Ba₃PAs in #65, germanium dopant on an arsenic site (4-fold site), substitution level 1/6 / GGA-PBEsol (remark: doubtful: it relaxed to a cell whose proportions differ from the given one's by over 8%) / computed gap between filled and empty levels: 0.000 eV
ZrGeSeTe3 in Cmc21, Cl substituting for Se, 1 in 6 / r²SCAN / computed widest gap near the Fermi level: 0.616 eV / computed gap between filled and empty levels: 0.000 eV
TeSe₂, tantalum dopant on a tellurium site in a sheet, substitution level 1/16 / HSE / computed widest gap near the Fermi level: 0.795 eV / computed gap between filled and empty levels: 0.000 eV
rhombohedral Ni3Se2 in R32 / MACE-MPA-0 (machine-learned potential) / volume: 15.2 Å³ per atom [expt.: volume 15.22 Å³/atom (diffraction)]
Co₅Mn in #123, (101)-oriented surface, 4.7 Å thin film / r²SCAN / density of states within about 0.2 eV of the Fermi level: 0.644 states/eV per atom / spin polarisation near the Fermi level: -58.64 % / largest spin moment on one atom: 3.794 μB
La3Rh2NiSn3 in P-62m, (10-10) surface, 12.9 Å film / HSE / density of states within about 0.2 eV of the Fermi level: 0.385 states/eV per atom
Ca3Ga2O6 in I4/mmm, (101) surface, 11.1 Å film / HSE12 / computed band gap: 3.86 eV
VTiN in #129 / r²SCAN / lattice constant a: 3.043 Å / lattice constant c: 7.142 Å / density: 5.664 g/cm³ / mean distance to the nearest neighbour: 1.992 Å / shortest distance between two atoms: 1.956 Å